Computed values

Compound  Symmetry  Case  Theory  Result  experimental value
CaGe(PO$_4$)$_2$  C2/c  -  DFT (r2SCAN)  density ρ 3.63 g/cm³; energy above the convex hull of competing phases -6 meV per atom; cohesive energy (E$_{coh}$) 5.48 eV atom⁻¹  -
lutetium aluminum garnet (Lu$_3$Al$_5$O$_{12}$)  -  -  DFT (r2SCAN)  shear modulus G 116 GPa; Young's modulus E 291 GPa  shear modulus 115 GPa (single crystal, from single-crystal elastic constants), Young's modulus 300 GPa (ceramic)
Sc$_3$In$_2$Te$_6$  C2/m  -  r2SCAN, intrinsic part, bands filled at 300 K  collinear spin Hall conductivity from r2SCAN with spins parallel to the spin current 16 ħ/e S/cm; intrinsic spin Hall conductivity calculated with r²SCAN 32 ħ/e S/cm  -
Ba$_3$CaPd  Cm  -  DFT (r2SCAN)  density ρ 3.97 g/cm³; cohesive energy (E$_{coh}$) 2.72 eV atom⁻¹; electronic density of states at the Fermi level N(E$_F$) 0.69 per eV per atom  -
HfWSi  P$\bar{6}$2m  -  DFT (r2SCAN)  average volume per atom 16.4 Å³/atom  -
CdBe$_3$Te$_4$  P$\bar{4}$3m  -  DFT (r2SCAN)  lattice thermal conductivity along the most conductive direction at 300 K (BTE, r2SCAN) 11.05 W/m·K; lattice thermal conductivity enhancement on isotopic purification at 300 K (r2SCAN) 5.5 %  -
Pb2MgUO6  P21/c  (010) surface  DFT (r2SCAN)  surface energy per unit area 0.65 J m⁻²  -
SbSiTe3  R-3  -  DD-r2SCANH with spin-orbit coupling  E$_g$^dir − E$_g$ (DD-r2SCANH) 0.00 eV  -